Formula & Symmetry & Case & Method & Result & observed \\
\hline
CsRbK4Cl6 & C2/m & on the lattice of CsRbK4Br6 & HSE06 hybrid DFT & theoretical band gap 5.8 eV & - \\
tetragonal HgPb$_2$SSe$_2$ & I4mm & - & v2-sregTM & density of states within about 0.2 eV of the Fermi level 0.136 states/eV per atom & - \\
Bi2Te3-type indium sesquitelluride & - & - & rVV10 & volume 32 Å³ per atom & In2Te3 (F-43m): volume 35.18 Å³/atom (diffraction) \\
tetragonal CoIrNb$_2$Ni$_8$ & P$\bar{4}$m2 & [100] axis strained uniaxially by -0.8% & DFT (PBEsol) & density of states within about 0.4 eV of the Fermi level 1.087 states/eV per atom; spin polarisation near the Fermi level -27.04 %; largest spin moment on one atom 1.436 μB; energy relative to the unstrained cell 0.832 meV/atom; uniaxial stress, positive in tension -2.652 GPa & - \\